Ca3(PO4)2 (R-3m): calculated and measured properties

Highest zone-center phonon (calculated without LO-TO splitting)
- calculated, DFT-r2SCAN: 1096 cm⁻¹
- experiment: 1095 cm⁻¹ (powder, Raman)

Volume
- calculated, AFQMC on the volume (with the RPA's size correction): 11.39 Å³/atom
- calculated, HSEsol: 11.12 Å³/atom
- calculated, DFT (LDA): 10.8 Å³/atom
- calculated, MACE-MPA-0 (machine-learned potential): 11.88 Å³/atom
- calculated, DFT-r2SCAN: 11.39 Å³/atom
- calculated, DFT-PBE: 11.77 Å³/atom
- calculated, revTPSS: 11.52 Å³/atom
- calculated, DFT-PBEsol: 11.31 Å³/atom
- calculated, MACE-MPA-0+D3(BJ) (machine-learned potential): 11.54 Å³/atom
- calculated, DFT-HSE06: 11.48 Å³/atom
- calculated, r2SCANh: 11.32 Å³/atom
- calculated, PBE+D3(BJ): 11.44 Å³/atom
- calculated, SevenNet-l3i5 (machine-learned potential): 11.79 Å³/atom
- calculated, r2SCAN+rVV10: 11.25 Å³/atom
- experiment: 11.42 Å³/atom (diffraction)

Density
- calculated, DFT-HSE06: 3.45 g/cm³
- calculated, DFT-PBEsol: 3.502 g/cm³
- calculated, HSEsol: 3.56 g/cm³
- calculated, r2SCANh: 3.5 g/cm³
- calculated, r2SCAN+rVV10: 3.52 g/cm³
- calculated, DFT-r2SCAN: 3.48 g/cm³
- experiment: 3.462 g/cm³ (γ (tuite structure), synthetic, directly measured density)
- experiment: 3.452 g/cm³ (γ (tuite structure), synthetic, X-ray density, powder X-ray diffraction)

Lattice constant a
- calculated, DFT-r2SCAN: 5.245 Å
- calculated, DFT-PBEsol: 5.236 Å
- experiment: 5.249 Å
- experiment: 5.258 Å (γ (tuite), polycrystal, natural mineral from meteorite, synchrotron X-ray diffraction)

Bulk modulus
- calculated, DFT-r2SCAN: 113 GPa
- calculated, AFQMC on the volume (with the RPA's size correction): 114 GPa
- calculated, r2SCAN+rVV10: 119 GPa
- experiment: 100.2 GPa (powder, 300 K, synchrotron XRD in diamond-anvil cell to 40 GPa)

Lattice constant c
- calculated, DFT-r2SCAN: 18.67 Å
- calculated, DFT-PBEsol: 18.58 Å
- experiment: 18.674 Å (γ (tuite structure), synthetic)
- experiment: 18.705 Å (γ (tuite structure), synthetic, made at 14 GPa, powder X-ray diffraction)